Computed values

Formula  Space group  Method  Atomic volume [Å³/atom]  lab value
RuNiGeSi  P2_1  GGA-PBEsol  13  -
AgCu  C2/m  r²SCAN  14  -
HfZrGe2O8  I-4m2  MACE-MPA-0+D3(BJ) (machine-learned potential)  12  -
SnCSi6  R3m  PET-OMat-S (machine-learned potential)  19  -
α-Li3N  -  GGA-PBEsol  11  volume = 11.36 Å³/atom (diffraction)
Pd2TeS3  P2_1  MACE-MPA-0 (machine-learned potential)  19  -
zinc-blende SiGe  -  revPBE  23  -
In4AlGa3O12  R3  MACE-MPA-0 (machine-learned potential)  11  -
rock-salt HfN  Fm-3m  GGA-PBE  12  volume = 11.53 Å³/atom (diffraction)
Zr2Au  I4/mmm  GGA-PBE  21  volume = 20.52 Å³/atom (diffraction)
Pb3C2Ge  C2221  GGA-PBE  23  -
δ-GaSe  P6_3mc  LDA  24  volume = 24.41 Å³/atom (diffraction)
NiFe  P4/mmm  GGA-PBEsol  11  -
vacancy-ordered double perovskite Rb2SnCl6  -  MACE-MPA-0 (machine-learned potential)  32  volume = 28.94 Å³/atom (diffraction)
Si4Ge3C  P-43m  LDA  17  -
body-centered tetragonal In  -  r²SCAN  26  volume = 25.49 Å³/atom (diffraction)
SnSi2O6  C2/c  MACE-MPA-0 (machine-learned potential)  13  -
CuPt-ordered InGaP2  R3m  MACE-MPA-0 (machine-learned potential)  24  -
SnHf2O6  C222  MACE-MPA-0+D3(BJ) (machine-learned potential)  24  -
hcp Mg  -  EAM (force field)  23  volume = 23.79 Å³/atom (diffraction)
L12 AgAu3  Pm-3m  GGA-PBEsol  17  -
SiSe2  Ibam  PBE+D3(BJ)  27  volume = 28.25 Å³/atom (diffraction)
ilmenite-type NaBiO3  -  r²SCAN  14  volume = 14.31 Å³/atom (diffraction)
Sr5P3O12  P-1  GGA-PBE  13  -
ZrTaO4  I4_1md  SevenNet-0 (machine-learned potential)  13  -
VZn3  Pm-3m  SevenNet-0 (machine-learned potential)  14  volume = 14.24 Å³/atom (diffraction)
SnGe2SiO8  Imm2  MACE-MPA-0 (machine-learned potential)  10  -
Ru2RhCo2  R3m  PET-OMat-S (machine-learned potential)  13  -
cubic CsPbBr3  Pm-3m  r2SCAN+D3(BJ)  41  volume = 40.45 Å³/atom (diffraction)
La2OS2  Pnma  GGA-PBE  23  -
BiSbAsPO10  P1  GGA-PBE  14  -
α-Ga2O3  -  GGA-PBE  10  Ga2O3 (C2/m): volume = 10.44 Å³/atom (273 K, diffraction)